First-principles data

Ba3FeBi2O9 (space group P-3m1) by DFT (PBEsol) => volume 15 Å³/atom
Y2NBi (space group P4/nmm), (110) in-plane biaxial strain of -1% by r²SCAN+SOC => volume 23 Å³/atom
Hf2ZrRuN4 (space group P4mm) by HISS => volume 11 Å³/atom
Al4Sb3As (space group Pm-3m) by PET-OMat-S (machine-learned potential) => volume 23 Å³/atom
InGaPBi (space group Cc) by hybrid DFT (HSE06) => volume 28 Å³/atom
AuSiAs (space group R3m), [11-20] axis strained uniaxially by -3% by PET-OMAD-S (machine-learned potential) => volume 22 Å³/atom
AsGa3N4 (space group R3m) by r²SCAN+D3(BJ)-ATM => volume 12 Å³/atom
Zr4CuRh (space group P4/mmm) by PET-OMAD-S (machine-learned potential) => volume 19 Å³/atom
SrHg3Ga (space group I4mm) by DFT (r2SCAN) => volume 25 Å³/atom
PbB2GeO6 (space group R-3) by hybrid DFT (HSE06) => volume 11 Å³/atom
Ti2Rh4SiGe (space group Cmmm), (001) in-plane biaxial strain of +0.75% by hybrid DFT (HSE06) => volume 14 Å³/atom
Pb3GeSn2 (space group P3m1) by HSE03 => volume 36 Å³/atom
AgInSn (space group Ima2) by DFT (PBEsol) => volume 22 Å³/atom
Nb2FePtSn2 (space group I-42d), (100) in-plane biaxial strain of -1.5% by DFT (PBEsol) => volume 18 Å³/atom
monoclinic Ga2O3, (100) in-plane biaxial strain of +2.4% by PET-OMat-S (machine-learned potential) => volume 11 Å³/atom [measured: unstrained Ga2O3 (C2/m): volume = 10.44 Å³/atom (273 K, diffraction)]
MgCd2HgSSe3 (space group Pm) by MACE-MPA-0 (machine-learned potential) => volume 29 Å³/atom
MgGa2HfO6 (space group R3) by hybrid DFT (HSE06) => volume 10 Å³/atom
InAlSb2 (space group P-4m2), at 1 GPa by DFT-LDA => volume 31 Å³/atom
ZnCd2Al3Bi3S3 (space group Cm) by DFT (PBEsol) => volume 27 Å³/atom
PbSn (space group Pmna) by DFT (r2SCAN) => volume 39 Å³/atom
hexagonal close-packed Ir, (11-20) in-plane biaxial strain of +2.4% by DFT (PBEsol) => volume 15 Å³/atom [measured: unstrained Ir (Fm-3m): volume = 14.15 Å³/atom (diffraction)]
Si3C (space group P6_3mc) by DFT-LDA => volume 14 Å³/atom
Ti2VSn (space group P4/mmm) by optB86b-vdW => volume 17 Å³/atom
γ-P3N5 (space group Imm2), at 16 GPa by DFT (PBEsol) => volume 8 Å³/atom [measured: P3N5 (Imm2) at ambient pressure: volume = 9.25 Å³/atom (diffraction)]